The (20-1) surface of Fe7Co4Ga (P-1) was studied in r2SCAN meta-GGA, where its surface energy equals 2.42 J/m². Cu2SrO2 (I41/amd, #141) was studied in HSEsol, where its volume equals 14.2 Å³ per atom. Within HSE06 hybrid DFT, HgAg2SiSe2S2 (C2, #5) is found to have a theoretical least direct gap of 1.37 eV, a density of 5.72 g/cm³ and an energy above competing phases of 37 meV/atom. Within r²SCAN, of the electrons alone, at long wavelengths, ZnCu2SiTeS3 (Cm, #8) is found to have a birefringence of 0.132 and a refractive index of 2.776. V5C2 (C2/c) was studied in linear response in r²SCAN, where its electron-phonon coupling λ equals 0.30. Within r2SCAN meta-GGA, TiNb2O6 (Pmn21) is found to have a density of 5.36 g/cm³, an energy above competing phases of 17 meV/atom and a cohesive energy of 6.78 eV/atom. The (14-50) surface plane of InAg6 (R-3, #148) was studied in r2SCAN meta-GGA, where its work function equals 4.33 eV. Ag2SiF6 (C2/m, #12) was studied in G₀W₀@r²SCAN, with spin-orbit coupling where it matters, at 300 K, where its density-of-states mass of the electrons by G0W0 equals 0.54 mₑ. LuInO3 (Ibca) (temperature: 300, mass of: In, mass: 175.0) was studied in Boltzmann equation in r²SCAN, with In's mass set to 175, where its mean lattice thermal conductivity at 300 K by the Boltzmann equation in r2SCAN, with one element's mass changed equals 10.52 W/(m K), its lattice thermal conductivity in its best direction at 300 K by the Boltzmann equation in r2SCAN, with one element's mass changed equals 10.95 W/(m K), its lattice thermal conductivity in its worst direction at 300 K by the Boltzmann equation in r2SCAN, with one element's mass changed equals 10.17 W/(m K), its ratio of the best direction's lattice thermal conductivity to the worst's at 300 K by the Boltzmann equation in r2SCAN, with one element's mass changed equals 1.08, its mean lattice thermal conductivity with one isotope of each element at 300 K by the Boltzmann equation in r2SCAN, with one element's mass changed equals 10.53 W/(m K) and its mean width of the phonons, as a share of their frequency, at 300 K by the Boltzmann equation in r2SCAN, with one element's mass changed equals 1.76 %. Within Boltzmann equation in r²SCAN+rVV10, Mg2Cd2TeSe3 (C2) is found to have a ratio of the best direction's lattice thermal conductivity to the worst's at 300 K by the Boltzmann equation in r2SCAN of 1.10, a lattice thermal conductivity in its worst direction at 300 K by the Boltzmann equation in r2SCAN of 4.20 W/(m K), a mean width of the phonons, as a share of their frequency, in r2SCAN with dispersion forces at 300 K of 1.4 % and a mean lattice thermal conductivity at 300 K by the Boltzmann equation in r2SCAN of 4.39 W/(m K). Within rev-vdW-DF2, La4Pb2I3 (P-3m1, #164) is found to have a volume of 37.9 Å³ per atom. The (1-11) surface plane of GaFe4Mn (P-1, #2) was studied in r2SCAN meta-GGA, where its work function equals 4.06 eV. NiNdSiN (P4/nmm, #129) was studied in DFT (PBEsol), where its shear modulus equals 78 GPa and its Young's modulus equals 201 GPa. Within r²SCAN+rVV10, the (10-14) surface of Rb3Ga2As2 (R-3m) is found to have a work function of 2.97 eV. Within G₀W₀@r²SCAN, RuSbS (P21/c) is found to have an electrons' onset of fast impact ionisation by G0W0 of 3.26 eV, a theoretical band gap by G0W0, as the ionisation rates use it of 1.35 eV, a holes' onset of fast impact ionisation by G0W0 of 2.9 eV and a lifetime of electrons 15 eV above the conduction bottom by G0W0 of 0.59 fs. AlVO4 (P-1) was studied in Boltzmann equation in r²SCAN, where its share of the lattice thermal conductivity that is tunnelling between modes at 300 K by the Boltzmann equation in r2SCAN equals 8.01 %, its ratio of the best direction's lattice thermal conductivity to the worst's at 300 K by the Boltzmann equation in r2SCAN equals 1.35, its lattice thermal conductivity in its worst direction at 300 K by the Boltzmann equation in r2SCAN equals 6.83 W/(m K), its mean width of the phonons, as a share of their frequency, in r2SCAN at 300 K equals 1.3 % and its mean lattice thermal conductivity in r2SCAN at 300 K equals 8.08 W/(m K). CuPd5Mn2 (I4/mmm, #139) was studied in r2SCAN meta-GGA, where its theoretical band gap equals 0.00 eV. Cu2CdSiS4 (I-42m) (temperature: 300) was studied in r2SCAN meta-GGA, where its lattice thermal conductivity in its best direction at 300 K by the Boltzmann equation in r2SCAN equals 4.46 W/(m K), its mean lattice thermal conductivity with one isotope of each element at 300 K by the Boltzmann equation in r2SCAN equals 4.14 W/(m K), its share of the heat-carrying phonons' scattering that is by four-phonon collisions at 300 K by the Boltzmann equation in r2SCAN equals 18.5 %, its free path beyond which half of the heat is carried at 300 K by the Boltzmann equation in r2SCAN equals 118.2 nm, its lattice thermal conductivity along a at 300 K by the Boltzmann equation in r2SCAN equals 4.46 W/(m K) and its lattice thermal conductivity along b at 300 K by the Boltzmann equation in r2SCAN equals 4.46 W/(m K). cubic Y2O3 was studied in r2SCAN meta-GGA, where its bulk modulus equals 149 GPa. Experiment gives Y2O3 (Ia-3) a bulk modulus of 147 GPa (C-type cubic bixbyite, powder, high-pressure XRD). Within strained cells' levels (r²SCAN, without spin-orbit coupling), Bi2Te2Se (R-3m, #166) is found to have a holes' deformation potential of 5.7 eV. Within HSE06 hybrid DFT, SnCdCu2Se3S (Cm, #8) (temperature: 300) is found to have a lattice thermal conductivity in its best direction at 300 K by the Boltzmann equation in HSE06 of 5.31 W/(m K), a mean lattice thermal conductivity with one isotope of each element at 300 K by the Boltzmann equation in HSE06 of 4.99 W/(m K), a share of the heat-carrying phonons' scattering that is by four-phonon collisions at 300 K by the Boltzmann equation in HSE06 of 18.6 %, a free path beyond which half of the heat is carried at 300 K by the Boltzmann equation in HSE06 of 251.6 nm, a lattice thermal conductivity along a at 300 K by the Boltzmann equation in HSE06 of 5.24 W/(m K) and a lattice thermal conductivity along b at 300 K by the Boltzmann equation in HSE06 of 5.06 W/(m K). Within r²SCANh, monoclinic Ga2Se3 (remark: without LO-TO splitting) is found to have a highest zone-center phonon frequency of 288 cm⁻¹. Within a Pourbaix diagram (r²SCAN, with tabulated energies of ions and oxides), V2Mn3Al (P-3m1) (pH: 7) is found to have a driving force to decompose in water at pH 7 and 1.23 V of 6.03 eV per atom, a share of its atoms other than O and H that dissolve or leave as gas at pH 7 and 1.23 V of 25 % and a volume of the solids with oxygen that it turns into at pH 7 and 1.23 V, over its own of 1.9. Within r2SCAN meta-GGA, TaAgCa2O6 (P21/m, #11) is found to have a volume of 12.9 Å³ per atom.